| crystal | symmetry | system | theory | result | measured |
|---|---|---|---|---|---|
| hexagonal ordered W0.5Mo0.5S2 | P-6m2, No. 187 | -1% uniaxial strain parallel to [1-100] | PBE+D3(BJ) | lattice constant a 3.129 Å; lattice constant c 12.12 Å; density 6.555 g/cm³; mean distance to the nearest neighbour 2.395 Å; shortest distance from W to its first shell of neighbours 2.399 Å; longest distance from W to its first shell of neighbours 2.407 Å | - |
| orthorhombic Sn3CuAu2 | Cmc21, No. 36 | under biaxial strain of +2% in the (001) plane | DFT-PBE | lattice constant a 4.421 Å; lattice constant b 23.14 Å; lattice constant c 5.386 Å; density 9.808 g/cm³; mean distance to the nearest neighbour 2.762 Å; shortest distance from Au to its first shell of neighbours 2.689 Å | - |
| orthorhombic Ga4NiPdLa2 | Amm2, No. 38 | +1% uniaxial strain parallel to [010] | DFT-PBEsol | lattice constant a 4.208 Å; lattice constant b 4.274 Å; lattice constant c 17.82 Å; density 7.478 g/cm³; mean distance to the nearest neighbour 2.630 Å; shortest distance from La to its first shell of neighbours 3.199 Å | - |
| fergusonite lanthanum orthoniobate | C2/c, No. 15 | - | DFT-PBEsol | lattice constant a 7.248 Å; lattice constant b 11.43 Å; lattice constant c 5.157 Å; density 6.022 g/cm³; mean distance to the nearest neighbour 1.974 Å; β of the conventional cell 130.2 ° | a = 7.358, b = 11.538, c = 5.213 Å (single crystal, single-crystal X-ray diffraction, on the paper's own axes), density 5.906 g/cm³ (monoclinic, powder, X-ray density, XRD unit cell) |
| tetragonal ordered Ni3Ga0.5Al0.5 | P4/mmm, No. 123 | under biaxial strain of +1% in the (001) plane | DFT-PBEsol | lattice constant a 3.558 Å; lattice constant c 6.960 Å; density 8.458 g/cm³; mean distance to the nearest neighbour 2.488 Å; shortest distance from Al to its first shell of neighbours 2.487 Å; longest distance from Al to its first shell of neighbours 2.516 Å | - |
| tetragonal dimolybdenum nitride (Mo2N) | I41/amd, No. 141 | - | DFT (LDA) | lattice constant a 4.190 Å; lattice constant c 7.908 Å; density 9.852 g/cm³; mean distance to the nearest neighbour 2.061 Å; shortest distance from N to its first shell of neighbours 2.061 Å; longest distance from N to its first shell of neighbours 2.097 Å | a = 4.2, c = 8.01 Å (tetragonal), density 9.3 g/cm³ (β, tetragonal) |
| monoclinic Fe3VP4O16 | Pm, No. 6 | - | PBE+U | lattice constant a 4.890 Å; lattice constant b 5.902 Å; lattice constant c 10.00 Å; β of the conventional cell 90.10 ° | - |
| HfZrTi2O8 | Pmm2 | at 2.5 GPa | DFT-PBEsol | lattice constant a 3.447 Å; lattice constant b 3.483 Å; lattice constant c 10.20 Å; density 6.692 g/cm³; mean distance to the nearest neighbour 1.978 Å; shortest distance from Hf to its first shell of neighbours 2.009 Å | - |
| MoNbSe4 | P-6m2 | +0.8% biaxial strain in the (0001) plane | PBE+D3(BJ) | lattice constant a 3.376 Å; lattice constant c 12.55 Å; density 6.764 g/cm³; mean distance to the nearest neighbour 2.566 Å; shortest distance from Se to its first shell of neighbours 2.547 Å; longest distance from Se to its first shell of neighbours 2.585 Å | - |
| orthorhombic Ta2NbTiSi8 | C222, No. 21 | under biaxial strain of -1.2% in the (010) plane | DFT-PBE | lattice constant a 4.749 Å; lattice constant b 8.456 Å; lattice constant c 17.14 Å; density 7.018 g/cm³; mean distance to the nearest neighbour 2.522 Å; shortest distance from Ti to its first shell of neighbours 2.549 Å | - |
| AgAl | R-3m | - | DFT-PBEsol | lattice constant a 2.920 Å; lattice constant c 13.17 Å; density 6.907 g/cm³; mean distance to the nearest neighbour 2.768 Å | - |
| cubic SnHfSrBaO6 | F-43m, No. 216 | - | DFT-PBEsol | lattice constant a 8.222 Å; density 7.387 g/cm³; mean distance to the nearest neighbour 2.225 Å | - |
| tetragonal Ga2Mn6CN | P4/mmm, No. 123 | -1.5% uniaxial strain parallel to [001] | DFT-PBE | lattice constant a 3.802 Å; lattice constant c 7.468 Å; density 7.615 g/cm³; mean distance to the nearest neighbour 2.034 Å; shortest distance from Mn to its first shell of neighbours 1.852 Å; longest distance from Mn to its first shell of neighbours 1.901 Å | - |
| chalcopyrite copper indium disulfide | - | under biaxial strain of +2% in the (001) plane | DFT-PBE | lattice constant a 5.692 Å; lattice constant c 10.95 Å; density 4.542 g/cm³; mean distance to the nearest neighbour 2.392 Å; shortest distance from Cu to its first shell of neighbours 2.348 Å; longest distance from Cu to its first shell of neighbours 2.348 Å | unstrained CuInS2 (chalcopyrite, I-42d): a = 5.528, c = 11.08 Å (298 K), density 4.75 g/cm³ |
| orthorhombic Sn2MoTaS8 | Pmm2, No. 25 | under biaxial strain of +1% in the (010) plane | r²SCAN+D3(BJ) | lattice constant a 3.456 Å; lattice constant b 11.98 Å; lattice constant c 6.221 Å; density 4.967 g/cm³; mean distance to the nearest neighbour 2.477 Å; shortest distance from Ta to its first shell of neighbours 2.469 Å | - |
| cubic ZrPbSr2O6 | Fm-3m, No. 225 | - | DFT-PBEsol | lattice constant a 8.351 Å; density 6.497 g/cm³; mean distance to the nearest neighbour 2.240 Å | - |